Crystal, Symmetry, Case, Method, Remark, Result, experimental value
Cd6B2C3O3, Pmm2, -, r2SCAN, -, density of states within about 0.4 eV of the Fermi level 0.181 states/eV per atom, -
orthorhombic W2GeSi3, "Aem2, #39", -, LDA, -, density of states within about 0.4 eV of the Fermi level 0.151 states/eV per atom, -
Ta2O5, Cmmm, +3% biaxial strain in the (001) plane, PBE, doubtful, mean electron mass 0.43 electron masses, -
SmAlGe, I41md, -, PBE, -, volume 23.0 Å³ per atom, -
orthorhombic Sn2SSe, "Pmm2, #25", -, LDA, -, energy of formation -0.42 eV per atom, -
alpha-quartz-type carbon dioxide, -, under an applied pressure of 9 GPa, GW (G0W0 from PBE), -, calculated band gap 9.26 eV, -
orthorhombic MoAg, "Cmmm, #65", -, PW91, -, volume 16.5 Å³ per atom, -
tetragonal Hf2ZrTiO8, "I-42m, #121", uniaxially strained by -1% along [110], r2SCAN, -, mean transverse strain 0.546 %, -
titanium(IV) oxide-II, "Pbcn, #60", under biaxial strain of -3% in the (010) plane, vdW-DF-cx, -, volume 9.9 Å³ per atom, unstrained TiO2 (P42/mnm): volume = 10.40 Å³/atom (diffraction)
monoclinic Co7AuIn4, "P2/m, #10", -, PBEsol, -, density of states within about 0.4 eV of the Fermi level 1.172 states/eV per atom; spin polarisation near the Fermi level -56.45 %; largest spin moment on one atom 1.916 μB, -
WMo2, Fmmm, +4.5% uniaxial strain along [001], PET-OMat-S (machine-learned potential), -, volume 16.2 Å³ per atom, -
pyrite-type HAlO2, -, "uniaxial ε_[001] = +2.4%, ε_⊥ = 0", PBEsol, -, "hole mass (harmonic mean over directions) 1.067 m_e; energy relative to the unstrained cell 5.061 meV/atom; uniaxial stress, positive in tension 9.632 GPa", -